DFT results

Compound, Space group, Case, experiment, Method, Remark, Result
Co3Ni, P6_3/mmc, -2.4% [1-100] uniaxial strain, -, optB88-vdW, -, density of states within about 0.2 eV of the Fermi level 0.676 states/eV per atom; spin polarisation near the Fermi level -55.12 %; largest spin moment on one atom 1.579 μB
Co4Au, I4/m, magnetic moments reversed on every other (001) plane, -, HISS, -, computed band gap 0.00 eV
NpB12, Fm-3m, -, -, DFT-PBEsol, doubtful, density of states within about 0.4 eV of the Fermi level 0.393 states/eV per atom; largest spin moment on one atom 2.675 μB
Bi5SbS4Te5, P3m1, +1% equibiaxial strain in (0001), -, rev-vdW-DF2, -, "energy relative to the unstrained cell 1.348 meV/atom; mean in-plane stress, positive in tension 0.722 GPa"
CaPd2SiP, I4mm, -0.5% [100] uniaxial strain, -, MS0, -, density of states within about 0.2 eV of the Fermi level 0.420 states/eV per atom
Cd3Zn5Se4Te4, R3m, -0.75% [0001] uniaxial strain, -, DFT-PBEsol, -, "energy relative to the unstrained cell 0.389 meV/atom; uniaxial stress, positive in tension -0.551 GPa"
TiIrCoCu, F-43m, -, -, DFT-PBEsol, -, lowest optical phonon at the zone centre (negative if imaginary) 155.2 cm⁻¹
La6UO12, R-3, +1% equibiaxial strain in (0001), -, DFT (r2SCAN), -, computed smallest direct gap 2.233 eV
A15 Ti3Au, -, -, -, MACE-MPA-0 (machine-learned potential), -, formation energy -0.36 eV/atom
HfWO4, P4/nmm, -, -, LAK, doubtful: it includes the strain energy of another functional's geometry, formation energy -2.69 eV/atom
B2 TiAu, Pm-3m, at 7.5 GPa, TiAu (Pm-3m) at ambient pressure: a = 3.254 Å (diffraction), DFT (r2SCAN), -, lattice constant a 3.209 Å; density 12.30 g/cm³; mean distance to the nearest neighbour 2.780 Å; shortest distance from Ti to its first shell of neighbours 2.780 Å; longest distance from Ti to its first shell of neighbours 2.780 Å; change in volume -4.461 %
V6Cr2Mo3In, Immm, -, -, DFT (LDA), -, density of states within about 0.4 eV of the Fermi level 0.845 states/eV per atom
FeSbTe, P21/c, -, -, DFT (r2SCAN), doubtful, mean electron effective mass 2.76 m_e
Ga2Te3, I4_1md, -, -, DFT (r2SCAN), -, volume 35.7 Å³/atom
C10H4N4S4, P21/c, at 6 GPa, "C10H4N4S4 (P21/c) at ambient pressure: optical gap 2.61 eV (powder, diffuse reflectance)", DD-RSH-CAM, -, computed band gap 2.59 eV
Cu2In2SiGeSe8, C2, -, -, SevenNet-0+D3(BJ) (machine-learned potential), -, volume 24.5 Å³/atom
C32H22O2, P2_1/c, -, -, PBEsol+D3(BJ), -, hole mass (harmonic mean over directions) 0.978 m_e
Sc8VCu2, C2/m, -, -, DFT-PBEsol, -, formation energy -0.04 eV/atom
TiTaSnS6, Cm, at the lattice parameters of HfTaSnS6, -, r2SCAN+rVV10, -, mean distance to the nearest neighbour 2.464 Å; mean distance from the Ti site to its 6 nearest neighbours 2.469 Å
Mg2Sc2Mn, I4/mmm, -, -, PBEsol+SOC, -, "density of states within about 0.2 eV of the Fermi level 0.822 states/eV per atom; largest spin moment on one atom 1.138 μB; largest orbital moment on one atom, in size 0.010 μB"
SrNiSb2O6, R3, -, -, PBEsol+SOC, -, "largest spin moment on one atom 1.521 μB; largest orbital moment on one atom, in size 0.145 μB"
Co2Cu5Ni5, C2/m, -, -, DFT (r2SCAN), -, net magnetic moment 0.54 μB/atom
PtRhNiAl3, P4mm, +1.2% [110] uniaxial strain, -, HISS+SOC, -, computed band gap 0.00 eV
Ba2SrPbS4, P2/m, at the lattice parameters of Ba2SrCaS4, -, DFT-PBEsol, doubtful, mean electron effective mass 0.45 m_e
Na4TeO5, I4, "(110) biaxial strain, ε∥ = +1%, ε⊥ = 0", -, hybrid DFT (HSE06), -, mean distance to the nearest neighbour 2.059 Å; shortest distance from Na to its first shell of neighbours 2.306 Å; longest distance from Na to its first shell of neighbours 2.810 Å
Sc4Pt2PdLi, R-3m, -, -, PET-OMat-S (machine-learned potential), without LO-TO splitting, highest zone-center phonon frequency 364 cm-1
K2YBiS4, P2/m, -, -, AM05, -, computed smallest direct gap 2.272 eV
Zr2SbP, P6_3/mmc, -, -, DFT (r2SCAN), -, density of states within about 0.2 eV of the Fermi level 0.248 states/eV per atom
Sc2TiN3, Cmmm, -, -, SevenNet-0 (machine-learned potential), -, highest zone-centre vibration of the computed cell 511.2 cm⁻¹; energy relative to the I4/mmm order 8.231 meV/atom
Gd3Ag3Si2Ge, P-62m, -, -, PBEsol+U, -, computed band gap 0.00 eV
AtBr2F, Cmc2_1, -, -, rVV10, without LO-TO splitting, highest zone-center phonon frequency 423 cm-1
Co6Cu, C2/m, -, -, DFT (r2SCAN), -, net magnetic moment 1.56 μB/atom